## CuSCN in Pbca
r²SCANh results
lattice constant a: 6.613 Å
lattice constant b: 10.973 Å
lattice constant c: 7.183 Å
measured: a = 6.662, b = 10.994, c = 7.224 Å (diffraction, on the paper's own axes)

## orthorhombic CsPbBr3
optB88-vdW results
remark: it relaxed far from the starting structure
lattice constant a: 8.544 Å
lattice constant b: 11.813 Å
lattice constant c: 7.859 Å
measured: a = 5.874 Å (perovskite, on the paper's own axes)

## Tl3VS4 in I-43m
r²SCAN+rVV10 results
lattice constant a: 7.503 Å
measured: a = 7.497 Å (cubic)

## Heusler Ni2NbGa
optB88-vdW results
lattice constant a: 5.985 Å
measured: a = 5.958 Å (Cu2MnAl type)

## Rb2In2(Te4O10)(TeO3)2 in P-1
optB86b-vdW results
lattice constant a: 5.785 Å
lattice constant b: 7.587 Å
lattice constant c: 11.110 Å
cell angle α: 79.91 degrees
cell angle β: 89.29 degrees
cell angle γ: 69.71 degrees

## rutile SnO2 in P42/mnm
DFT (PBEsol) results
lattice constant a: 4.769 Å
lattice constant c: 3.212 Å
measured: a = 4.74, c = 3.19 Å (rutile)

## AsI3 in R-3
DFT (PBE) results
remark: it relaxed far from the starting structure
lattice constant a: 7.309 Å
lattice constant c: 22.645 Å
measured: a = 7.248, c = 21.548 Å (rhombohedral)

## Co2TiSi in Fm-3m
r²SCAN+rVV10 results
lattice constant a: 5.701 Å
measured: a = 5.743 Å

## MnGeAs2 in I-42d
SCAN results
lattice constant a: 5.797 Å
lattice constant c: 11.069 Å

## Ca2CuO3 in Immm
rVV10 results
lattice constant a: 3.272 Å
lattice constant b: 3.832 Å
lattice constant c: 12.230 Å
measured: a = 3.259, b = 3.779, c = 12.239 Å (diffraction, on the paper's own axes)

## γ-CsPbI3 in Pnma
r2SCAN meta-GGA results
lattice constant a: 9.073 Å
lattice constant b: 12.584 Å
lattice constant c: 8.573 Å
measured: a = 10.45, b = 4.796, c = 17.76 Å (single crystal, 295 K, single-crystal X-ray diffraction, on the paper's own axes)

## Ni2TiSn in Fm-3m
DFT (PBEsol) results
lattice constant a: 6.040 Å
measured: a = 6.09 Å (L2_1)